Computed values

TiMnTe4 in P-3m1, at 2 GPa
functional: rVV10
average volume per atom: 26 A^3/atom

ordered TaW₀.₅Mo₀.₅ in F4̄3m
functional: EAM (force field)
average volume per atom: 17 A^3/atom

TiAgB in Cmcm
functional: PET-OMAD-S (machine-learned potential)
average volume per atom: 12 A^3/atom

HfTaNb₄N₆ in P6̄m2
functional: GAM
average volume per atom: 11 A^3/atom

WRuAl₂ in Ama2
functional: SevenNet-l3i5 (machine-learned potential)
remark: doubtful: it relaxed to a cell whose proportions differ from the given one's by over 8%
average volume per atom: 15 A^3/atom

CaAu₃B in P6̄m2
functional: PBEsol
average volume per atom: 17 A^3/atom

BeZn₄SeTe₄ in Imm2
functional: r2SCAN
average volume per atom: 26 A^3/atom

Na₂Mg₂SbBi in P4mm
functional: PET-OMat-S (machine-learned potential)
average volume per atom: 29 A^3/atom

NaLiCdSnS₃Se in P1
functional: PET-OMat-S+D3(BJ) (machine-learned potential)
average volume per atom: 25 A^3/atom

tungstia (WO₃) in Pm3̄m, +2.4% biaxial strain parallel to (111)
functional: PBEsol
average volume per atom: 14 A^3/atom
lab value: unstrained WO3 (P21/c): volume 13.22 Å³/atom (diffraction)

AuNi2Zn in I-4m2
functional: PET-OMat-S (machine-learned potential)
average volume per atom: 13 A^3/atom

Cs3RbAs4H4 in P1
functional: PBEsol
remark: doubtful: it relaxed to a cell whose proportions differ from the given one's by over 8%
average volume per atom: 27 A^3/atom

magnesium metavanadate (MgV₂O₆) in C2/m
functional: PBEsol
average volume per atom: 13 A^3/atom
lab value: volume 11.28 Å³/atom (diffraction)

9R-barium ruthenium trioxide
functional: HSE12s+SOC
average volume per atom: 14 A^3/atom
lab value: volume 13.78 Å³/atom (diffraction)

tungstenite (tungsten(IV) sulfide) in P6₃/mmc, +1.5% biaxial strain parallel to (0001)
functional: r2SCAN+D3(BJ)
average volume per atom: 18 A^3/atom
lab value: unstrained WS2 (P63/mmc): volume 17.68 Å³/atom (diffraction)

ordered Ga₀.₂₅Al₀.₇₅ in Cmmm
functional: PBEsol
average volume per atom: 16 A^3/atom

SrAg2S2 in P-3m1
functional: AM05
average volume per atom: 21 A^3/atom

AlBiO3 in C2/m, +2% biaxial strain in the (001) plane
functional: SevenNet-0 (machine-learned potential)
average volume per atom: 13 A^3/atom

La2YFe3Si6 in C2/m
functional: PET-OMat-S (machine-learned potential)
average volume per atom: 18 A^3/atom

Lu2WO6 in I-42m
functional: HSE06
average volume per atom: 14 A^3/atom
lab value: Lu2WO6 (P2/c): volume 11.96 Å³/atom (300 K, diffraction)

Pb₄SnS₃Se₂ in Imm2, -2% biaxial strain parallel to (100)
functional: SevenNet-l3i5 (machine-learned potential)
average volume per atom: 27 A^3/atom

Sr₂HfS₄ in I4/mmm
functional: HSE06
average volume per atom: 26 A^3/atom

lithium tetrabromozincate (Li₂ZnBr₄) in P4̄2m
functional: vdW-DF-cx
average volume per atom: 27 A^3/atom
lab value: Li2ZnBr4 (Pnma): volume 24.79 Å³/atom (diffraction)

PdNi2Al in P4/mmm, at 7.5 GPa
functional: HSE12
remark: doubtful: the cell isn't fully relaxed
average volume per atom: 12 A^3/atom